1. Y2Tl3 (Fdd2, #43), NM calculation: DFT (r2SCAN) atomic volume 26.9 Å^3/atom
2. LuCuZn3Te5 (P3m1): DFT (r2SCAN) atomic volume 28.1 Å^3/atom
3. BiZrF7 (P2_1, #4): DFT (r2SCAN) atomic volume 16.5 Å^3/atom
4. CsSe3Cl (P2): DFT (r2SCAN) atomic volume 36.3 Å^3/atom
5. RbCd3PdO5 (P2/m, #10): DFT (r2SCAN) atomic volume 13.7 Å^3/atom
6. HfSe2 (P6_322, #182), NM calculation: DFT (PBE) atomic volume 28.2 Å^3/atom
7. Sc5NiSi2 (Ima2): DFT (r2SCAN) atomic volume 19.2 Å^3/atom
8. KSnP (P63mc): r2SCAN+rVV10 atomic volume 29.3 Å^3/atom
9. Re3Pt (P63/mmc): DFT (PBE) atomic volume 14.9 Å^3/atom
10. Ca2Al2(B2O5)(BO3)2 (C2/c, #15): DFT (r2SCAN) atomic volume 9.4 Å^3/atom
11. Zr6Fe13Sb (I4/mcm): DFT (r2SCAN) atomic volume 16.1 Å^3/atom
12. Ni2FeCl7 (P-1): r2SCAN+rVV10 atomic volume 20.9 Å^3/atom
13. Hf2Al3C4 (P6_3/mmc, #194): DFT (r2SCAN) atomic volume 11.7 Å^3/atom
14. MoO2 (Pm, #6): DFT (PBEsol) atomic volume 14.6 Å^3/atom [experiment: MoO2 (P21/c): volume 10.83 Å³/atom (diffraction)]
15. Y2BeNiO6 (Fm-3m): r2SCAN+U atomic volume 9.4 Å^3/atom
16. Sr3MgCoO6 (R-3c, #167): r2SCAN+U atomic volume 12.8 Å^3/atom